First-principles data

Compound  Symmetry  Case  Functional  Calculated energy gap [eV]  observed
trigonal Sn2Hf3S5Se5  P3m1  -  HSE06+D3(BJ)  0.88  -
CaZrN2  R-3m  at 4 GPa  DFT-r2SCAN  0.80  -
Ni5Al3  Im-3m  -  DFT-HSE06  0.00  -
orthorhombic Ca2PF  Pmmn  -  DFT-HSE06  1.93  -
Hf3TiC4  Cmmm  -  DFT (LDA)  0.00  -
cubic perovskite FeSrO3  Pm-3m  +4.5% uniaxial strain parallel to [001]  HISS  0.00  FeSrO3 (Pm-3m): band gap = 0.0 eV (film, ellipsometry)
rhombohedral SnSrO3  R-3c  -  DFT-HSE06  3.51  SnSrO3 (Pnma): band gap = 4.1 eV
tetragonal CrRbSe2  I-4m2  -  PBEsol+DMFT  0.00  -
MgCN2  P63/mmc  -  DFT-r2SCAN  4.13  -
tetragonal ZrYAs  P4/nmm  -  r2SCAN-L  0.00  -
trigonal ordered In0.5Al0.5P  P3m1  -2.25% uniaxial deformation along [0001], cell otherwise fixed  GW (G0W0@r2SCAN)  2.39  In0.5Al0.5P (alloy, F-43m): smallest direct gap = 2.61 eV (film, 6e+17 carriers per cm³, p-type cladding layer in laser structure, photoreflectance)
AsS2  C2/m  -  HSE06+D3(BJ)  1.55  -
TiNbVBi  I4/mmm  -0.5% biaxial strain in the (100) plane  DFT (LDA)  0.00  -
orthorhombic Ti2ZrO  Cmmm  -  HSEsol  0.00  -
rhombohedral Sb2Se3  R-3c  -  DD-r2SCANH+SOC  0.63  Sb2Se3 (Pnma): band gap = 1.2 eV (300 K)
Mg3ZnO4  P-6m2  at 3 GPa  DFT-HSE06  4.23  -